Simulation summary

Within HISS, Ga3AlNAs3 in Pmm2, No. 25 is found to have a computed widest DOS gap near the Fermi level E_F of 0.959 eV and a computed ε(lowest unoccupied) − ε(highest occupied) of 0.959 eV.

Experimentally, Ag2PbGeS4 (Ama2) has a band gap of 1.68 eV (orthorhombic). Ag2PbGeS4 in Ama2, No. 40 was studied in HSE, where its computed widest DOS gap near the Fermi level E_F equals 2.539 eV and its computed ε(lowest unoccupied) − ε(highest occupied) equals 2.539 eV.

A Mo atom occupying a Ta lattice site in ScGe2TaO8 in I-4, No. 82 (1 in every 4 substituted) was studied in PBEsol0, where its computed widest DOS gap near the Fermi level E_F equals 3.559 eV, its computed ε(lowest unoccupied) − ε(highest occupied) equals 3.559 eV, its net μ_spin per cell equals 1 Bohr magnetons and its largest single-site spin moment (m_max) equals 0.677 Bohr magnetons.

MgNiP2O7 in C2 was studied in DD-r2SCANH, where its computed widest DOS gap near the Fermi level E_F equals 7.883 eV, its computed ε(lowest unoccupied) − ε(highest occupied) equals 7.883 eV and its largest single-site spin moment (m_max) equals 1.818 Bohr magnetons.

Within GGA-PBEsol, MgCN2 in R-3m, No. 166 is found to have a computed widest DOS gap near the Fermi level E_F of 3.647 eV and a computed ε(lowest unoccupied) − ε(highest occupied) of 3.647 eV.

An In atom occupying a Zn lattice site in Ba2ZnBi2 in C2/c, No. 15 (1 in every 6 substituted) was studied in HSE, where its computed widest DOS gap near the Fermi level E_F equals 0.376 eV and its computed ε(lowest unoccupied) − ε(highest occupied) equals 0.000 eV.

GeAs2Te4 in R-3m, No. 166 was studied in LAK, where its computed widest DOS gap near the Fermi level E_F equals 0.296 eV and its computed ε(lowest unoccupied) − ε(highest occupied) equals 0.296 eV.

Experiment gives undoped AgGaS2 (I-42d) a band gap of 2.64 eV (optical absorption edge). Within optB88-vdW, a Hg atom occupying an Ag lattice site in chalcopyrite AgGaS2 (1 in every 8 substituted) is found to have a computed widest DOS gap near the Fermi level E_F of 0.885 eV and a computed ε(lowest unoccupied) − ε(highest occupied) of 0.000 eV.

CuBC4N4 in P-43m, No. 215 was studied in ωB97X, where its computed widest DOS gap near the Fermi level E_F equals 9.940 eV and its computed ε(lowest unoccupied) − ε(highest occupied) equals 9.940 eV.

Within r2SCAN+rVV10, InAl2BP4 in R3m, No. 160 is found to have a computed widest DOS gap near the Fermi level E_F of 0.343 eV and a computed ε(lowest unoccupied) − ε(highest occupied) of 0.343 eV.

Within AM05, BaWN3 in P1, No. 1 is found to have a computed widest DOS gap near the Fermi level E_F of 0.866 eV and a computed ε(lowest unoccupied) − ε(highest occupied) of 0.866 eV.

A Zn atom occupying a Cd lattice site (site 1 of 7) in Cd7S6Se in R3m, No. 160 (1 in every 21 substituted) was studied in r2SCANh, where its computed widest DOS gap near the Fermi level E_F equals 1.779 eV and its computed ε(lowest unoccupied) − ε(highest occupied) equals 1.779 eV.

A neutral S vacancy (site 2 of 3) in Cd6S5Se in C2 (36-atom cell) was studied in r2SCAN50, where its computed widest DOS gap near the Fermi level E_F equals 4.806 eV and its computed ε(lowest unoccupied) − ε(highest occupied) equals 4.806 eV.

InGa7As2Sb6 in P1, No. 1 was studied in HSE, where its computed widest DOS gap near the Fermi level E_F equals 0.626 eV and its computed ε(lowest unoccupied) − ε(highest occupied) equals 0.626 eV.

A N atom occupying a P lattice site (site 1 of 2) in B7P2As3Sb2 in R3m, No. 160 (1 in every 6 substituted) was studied in HSE, where its computed widest DOS gap near the Fermi level E_F equals 0.882 eV and its computed ε(lowest unoccupied) − ε(highest occupied) equals 0.882 eV.

Within HSE, an In atom occupying an Al lattice site in GaAlB2As4 in Amm2, No. 38 (1 in every 4 substituted) is found to have a computed widest DOS gap near the Fermi level E_F of 1.280 eV and a computed ε(lowest unoccupied) − ε(highest occupied) of 1.280 eV.